First-principles data

Ge1 O1 Sr3 in Pnma, uniaxially strained by +2.4% along [010]
functional: DFT-r2SCAN
lattice constant a: 7.140 Å
lattice constant b: 10.37 Å
lattice constant c: 7.098 Å
density: 4.443 g/cm³
mean distance to the nearest neighbour: 2.699 Å
shortest distance from Sr to its first shell of neighbours: 2.558 Å
measured: Ge1 O1 Sr3 (Pnma): a = 7.15, b = 10.1, c = 7.13 Å (X-ray diffraction, on the paper's own axes)

C5 Fe1 O5 in C2/c, biaxially strained by +2.4% in the (100) plane
functional: HSE06+D3
lattice constant a: 11.61 Å
lattice constant b: 6.906 Å
lattice constant c: 9.529 Å
density: 1.798 g/cm³
mean distance to the nearest neighbour: 1.203 Å
shortest distance from C to its first shell of neighbours: 1.141 Å
measured: C5 Fe1 O5 (C2/c): a = 11.71, b = 6.8, c = 9.28 Å (X-ray diffraction, on the paper's own axes)

Nb1 S3 Se5 W3 in P3m1, biaxially strained by +1% in the (0001) plane
functional: r²SCAN+D3(BJ)
lattice constant a: 3.324 Å
lattice constant c: 25.28 Å
density: 7.794 g/cm³
mean distance to the nearest neighbour: 2.501 Å
shortest distance from Se to its first shell of neighbours: 2.533 Å
longest distance from Se to its first shell of neighbours: 2.545 Å

ordered Sn$_{0.5}$Si$_{3.5}$Ge$_{3}$C in R3m, biaxially strained by -0.8% in the (0001) plane
functional: DFT-r2SCAN
lattice constant a: 3.754 Å
lattice constant c: 74.57 Å
density: 4.242 g/cm³
mean distance to the nearest neighbour: 2.216 Å
shortest distance from Ge to its first shell of neighbours: 2.333 Å
longest distance from Ge to its first shell of neighbours: 2.640 Å

cubic GeTe in Fm-3m
functional: DFT-r2SCAN
lattice constant a: 5.975 Å
density: 6.236 g/cm³
mean distance to the nearest neighbour: 2.987 Å
shortest distance from Ge to its first shell of neighbours: 2.987 Å
longest distance from Ge to its first shell of neighbours: 2.987 Å
measured: a = 6.01 Å (β, rock-salt, high-temperature phase, stable above 630-700 K), density = 6.16 g/cm³ (cubic, 298 K)

ordered In$_{0.8}$Ga$_{0.2}$N in I$\bar{4}$, biaxially strained by -1.2% in the (001) plane
functional: DFT-r2SCAN
lattice constant a: 7.640 Å
lattice constant c: 4.976 Å
density: 6.849 g/cm³
mean distance to the nearest neighbour: 2.051 Å
shortest distance from N to its first shell of neighbours: 1.958 Å
longest distance from N to its first shell of neighbours: 2.163 Å

Ge1 Li2 Se4 Sr1 in I$\bar{4}$2m, at 2 gigapascals
functional: DFT-HSE06
lattice constant a: 6.812 Å
lattice constant c: 7.926 Å
density: 4.424 g/cm³
mean distance to the nearest neighbour: 2.495 Å
shortest distance from Sr to its first shell of neighbours: 3.186 Å
longest distance from Sr to its first shell of neighbours: 3.259 Å

H2 I4 La1 Sc1 in C2/m
functional: rVV10
lattice constant a: 31.52 Å
lattice constant b: 4.041 Å
lattice constant c: 7.008 Å
density: 5.292 g/cm³
mean distance to the nearest neighbour: 2.632 Å
β of the conventional cell: 102.7 °

S1 Sb1 in P$\bar{3}$m1, biaxially strained by +0.5% in the (0001) plane
functional: r²SCAN+D3(BJ)
lattice constant a: 3.973 Å
lattice constant c: 22.53 Å
density: 4.977 g/cm³
mean distance to the nearest neighbour: 2.738 Å
shortest distance from S to its first shell of neighbours: 2.671 Å
longest distance from S to its first shell of neighbours: 2.903 Å

Ti3MoSi4 in Pm, -1.5% biaxial strain in the (001) plane
functional: DFT-r2SCAN
lattice constant a: 4.881 Å
lattice constant b: 3.597 Å
lattice constant c: 6.508 Å
density: 5.114 g/cm³
mean distance to the nearest neighbour: 2.438 Å
shortest distance from Ti to its first shell of neighbours: 2.505 Å

ordered In$_{0.8}$Ga$_{0.2}$P$_{0.6}$As$_{0.4}$ in Imm2
functional: DFT-HSE06
lattice constant a: 4.150 Å
lattice constant b: 20.84 Å
lattice constant c: 5.869 Å
density: 5.049 g/cm³
mean distance to the nearest neighbour: 2.499 Å
shortest distance from Ga to its first shell of neighbours: 2.378 Å

Ni1 Sc1 Ti1 in P$\bar{6}$2m
functional: DFT-r2SCAN
lattice constant a: 6.308 Å
lattice constant c: 4.376 Å
density: 5.005 g/cm³
mean distance to the nearest neighbour: 2.466 Å

Mn5 Si3 in P6$_{3}$/mcm, biaxially strained by -1% in the (0001) plane
functional: DFT-r2SCAN
lattice constant a: 6.611 Å
lattice constant c: 4.557 Å
density: 6.912 g/cm³
mean distance to the nearest neighbour: 2.275 Å
shortest distance from Mn to its first shell of neighbours: 2.274 Å
longest distance from Mn to its first shell of neighbours: 2.818 Å
measured: unstrained Mn5 Si3 (P63/mcm): density = 6.02 g/cm³ (X-ray); unstrained Mn5 Si3 (hexagonal, P63/mcm): a = 6.912, c = 4.81 Å

Al1 Co2 Mo1 in Fm$\bar{3}$m, parallel spin configuration
functional: DFT-PBEsol
lattice constant a: 5.816 Å
density: 8.131 g/cm³
mean distance to the nearest neighbour: 2.518 Å

Co1 Mn1 S3 in P2$_{1}$/m
functional: DFT-PBEsol
lattice constant a: 5.830 Å
lattice constant b: 3.262 Å
lattice constant c: 7.789 Å
density: 4.854 g/cm³
mean distance to the nearest neighbour: 2.224 Å
β of the conventional cell: 104.1 °

F8 Ga2 Pd1 in C2/m, at 1 gigapascals
functional: r²SCAN+rVV10
lattice constant a: 11.15 Å
lattice constant b: 5.138 Å
lattice constant c: 4.700 Å
density: 5.324 g/cm³
mean distance to the nearest neighbour: 1.872 Å
shortest distance from Ga to its first shell of neighbours: 1.774 Å

corundum-type indium(III) sulfide, uniaxially strained by -0.75% along [0001]
functional: DFT-HSE06
lattice constant a: 6.599 Å
lattice constant c: 17.53 Å
density: 4.910 g/cm³
mean distance to the nearest neighbour: 2.557 Å
shortest distance from S to its first shell of neighbours: 2.557 Å
longest distance from S to its first shell of neighbours: 2.704 Å
measured: unstrained In2S3 (I41/amd): density = 4.63 g/cm³; unstrained In2S3 (R-3c): a = 6.561, c = 17.57 Å (diffraction)

Cd1 Cu2 O4 in I4$_{1}$/a, biaxially strained by -1.5% in the (001) plane
functional: DFT-HSE06
lattice constant a: 5.612 Å
lattice constant c: 9.394 Å
density: 6.812 g/cm³
mean distance to the nearest neighbour: 1.901 Å
shortest distance from Cu to its first shell of neighbours: 1.819 Å
longest distance from Cu to its first shell of neighbours: 1.825 Å

Zr3Ta4C7 in R3m, -4.5% biaxial strain in the (0001) plane
functional: DFT-r2SCAN
lattice constant a: 3.080 Å
lattice constant c: 57.07 Å
density: 11.49 g/cm³
mean distance to the nearest neighbour: 2.218 Å
shortest distance from C to its first shell of neighbours: 2.188 Å
longest distance from C to its first shell of neighbours: 2.307 Å

BaCo2Si in P63/mmc, -2.4% biaxial strain in the (0001) plane
functional: DFT-PBEsol
lattice constant a: 3.930 Å
density: 6.307 g/cm³
mean distance to the nearest neighbour: 2.480 Å
shortest distance from Co to its first shell of neighbours: 2.285 Å
longest distance from Co to its first shell of neighbours: 2.335 Å

ordered Sn$_{0.5}$Ge$_{0.5}$Si$_{2}$C$_{2}$ in Cm, at 12 gigapascals
functional: DFT-r2SCAN
lattice constant a: 17.02 Å
lattice constant b: 3.185 Å
lattice constant c: 4.690 Å
density: 4.765 g/cm³
mean distance to the nearest neighbour: 1.924 Å
shortest distance from Si to its first shell of neighbours: 1.826 Å

half-Heusler LiInSn in F$\bar{4}$3m
functional: DFT-PBEsol
lattice constant a: 6.668 Å
density: 5.388 g/cm³
mean distance to the nearest neighbour: 2.887 Å
measured: a = 6.676 Å (powder, diffraction)

BaPd2S4 in P21/m
functional: DFT-r2SCAN
lattice constant a: 6.750 Å
lattice constant b: 6.817 Å
lattice constant c: 7.264 Å
density: 5.061 g/cm³
mean distance to the nearest neighbour: 2.381 Å
β of the conventional cell: 110.1 °

Ge2 Pb1 S1 Se2 in Imm2, at 6 gigapascals
functional: DFT-r2SCAN
lattice constant a: 3.890 Å
lattice constant b: 5.614 Å
lattice constant c: 12.13 Å
density: 6.799 g/cm³
mean distance to the nearest neighbour: 2.663 Å
shortest distance from S to its first shell of neighbours: 2.721 Å